TaRhPt (P63/mmc) / DFT-PBEsol / K_0: 277 GPa
Ba2C2Te (C2/m) / DFT-PBEsol / formation energy per atom: -0.6 eV atom⁻¹
Zn3N2 (P63/mmc) / r2SCAN50 / calculated minimum vertical band gap: 3.378 eV [measured: Zn3N2 (cubic, Ia-3): band gap 1.23 eV (film)]
SrRhSi6 (P4/mmm) / HSE12s / density of electronic states g(E) within roughly 0.2 eV on either side of the Fermi level: 0.152 states/eV per atom
Nb2O5 (C2/m), +1.6% [100] uniaxial strain / DFT-r2SCAN / ⟨ε_⊥⟩: -0.057 %
Ba2In6BiSb (Amm2) / DFT-HSE06 / mean atomic volume: 33 Å3/atom
WMo5Pt2 (P-4m2) / DFT-HSE06 (remark: doubtful) / density of electronic states g(E) within roughly 0.2 eV on either side of the Fermi level: 0.703 states/eV per atom
Mg2SiO4 (Cmc21) / MS1 / calculated E_gap: 5.5 eV [measured: Mg2SiO4 (forsterite, Pnma): optical gap 7.5 eV (single crystal, onset of absorption, possibly excitonic, band gap may be higher, optical transmission)]
Ti4WRu (P4/mmm) / DFT-PBEsol / mean atomic volume: 15 Å3/atom
Cu2Al2S3O (Pm) / DFT-PBEsol / arithmetic mean of the Voigt and Reuss shear moduli: 35.79 GPa / polycrystalline Young's modulus (Hill): 94.89 GPa / highest zone-center phonon frequency of the computed cell: 539.2 1/cm / ν (Hill average): 0.326 / longitudinal sound speed in the polycrystalline material: 5.822 km/s / transverse sound velocity v_t of the polycrystalline aggregate: 2.961 km/s
Mg3Zn2SeTe4 (R3m) / DFT-HSE06 / mean atomic volume: 30 Å3/atom
LaPdGe2Si (I4mm) / OFR2 / density of electronic states g(E) within roughly 0.2 eV on either side of the Fermi level: 0.259 states/eV per atom
TiZr (I4/mmm) / DFT-PBEsol / mean atomic volume: 19 Å3/atom
ZnPb3O4 (Pmm2) / DFT-r2SCAN (remark: doubtful: it includes the strain energy of another functional's geometry) / formation energy per atom: -1.2 eV atom⁻¹
TaW (P4/nmm) / DFT-r2SCAN / a: 3.211 Å / unit-cell parameter c: 6.555 Å / mass density: 17.92 g/cm³ / average nearest-neighbor distance ⟨d_NN⟩: 2.774 Å
TiNb3Co4Ni2Al2 (Cm) / DFT-PBEsol / calculated E_gap: 0.0 eV